crystal & space group & system & method & remark & result & measured \\
\hline
CSi3 & Fmm2 & - & PBEsol & - & enthalpy of formation 0.24 eV/atom & - \\
NaCl-type AgCl & - & +2% isotropic strain within the (001) plane & PBE+D3(BJ) & - & average volume per atom 21.3 Å³/atom & unstrained AgCl (Fm-3m): volume 21.33 Å³/atom (diffraction) \\
MoSeTe & P-6m2, no. 187 & - & vdW-DF & - & lowest zone-center optical phonon frequency (negative if imaginary) 23.35 1/cm & - \\
V4Ag5 & I4/mmm & - & PET-MAD-S 1.6 (machine-learned potential) & - & lowest zone-center optical phonon frequency (negative if imaginary) -29.40 1/cm & - \\
PtCoNiSi6 & I4mm, no. 107 & - & PBE & - & enthalpy of formation -0.43 eV/atom & - \\
γ-TeO2 & P212121, no. 19 & - & PBE & - & a-axis lattice constant 4.476 Å; unit-cell parameter b 5.111 Å; unit-cell parameter c 8.820 Å; ρ 5.253 g/cm³; mean nearest-neighbour (NN) spacing 1.899 Å; min. Te–1NN distance 1.881 Å & a = 4.343 Å (single crystal, 296 K, single-crystal X-ray diffraction, on the paper's own axes); TeO2 (α (paratellurite), P41212): density 6 g/cm³ (single crystal) \\
half-Heusler MgCuSb & F-43m, no. 216 & -0.75% isotropic strain within the (001) plane & r2SCAN & - & D(E) averaged from about 0.2 eV below to about 0.2 eV above E_F 0.095 states/eV per atom & - \\
hexagonal GaN & - & +1.5% strain applied along the [11-20] axis & PBEsol & - & lowest zone-center optical phonon frequency (negative if imaginary) 135.9 1/cm; one-third of the trace of the high-frequency dielectric tensor 5.943; n_avg (long-wavelength limit, mean over directions) 2.438 & unstrained GaN (P63mc): electronic permittivity 5.5; unstrained GaN (wurtzite, P63mc): refractive index 2.35 (at 1000 nm) \\
rhombohedral KIO3 & R3m & started as R3m & rSCAN & - & computed direct band gap 2.912 eV & KIO3 (P1): optical gap 4.02 eV (single crystal, 298 K, optical absorption edge) \\
LaCrGe3 & P63/mmc, no. 194 & ε_biax = +3% in the (10-10) plane, all other strains zero & LDA & - & computed E_gap 0.00 eV & unstrained LaCrGe3 (hexagonal, P63/mmc): band gap 0 eV (metallic, no gap) \\
Li2Co3TaO8 & R-3m, no. 166 & - & PET-OMat-S (machine-learned potential) & - & average volume per atom 9.9 Å³/atom & - \\
ZnTe & F-43m & +0.8% biaxial strain in the (001) plane & PET-OMAD-S (machine-learned potential) & - & strain energy E_s 0.684 meV per atom; ⟨σ_∥⟩ (tension positive) 0.491 GPa & - \\
trigonal Mg3Bi2 & - & - & LAK & - & average volume per atom 29.3 Å³/atom & - \\
MnCo7 & P4/mmm & - & r2SCAN+rVV10 & - & net spin moment 2.03 μB per atom & - \\
CdCuSn2O6 & R3, no. 146 & - & PBEsol & - & D(E) averaged from about 0.2 eV below to about 0.2 eV above E_F 0.343 states/eV per atom; electron spin polarization in an energy window around E_F -99.76 %; max. atomic spin moment m_s 0.620 μB & - \\
BaSrZr2O6 & I-42m, no. 121 & - & SCAN & doubtful & directionally averaged hole effective mass (harmonic mean) 2.324 m_e & - \\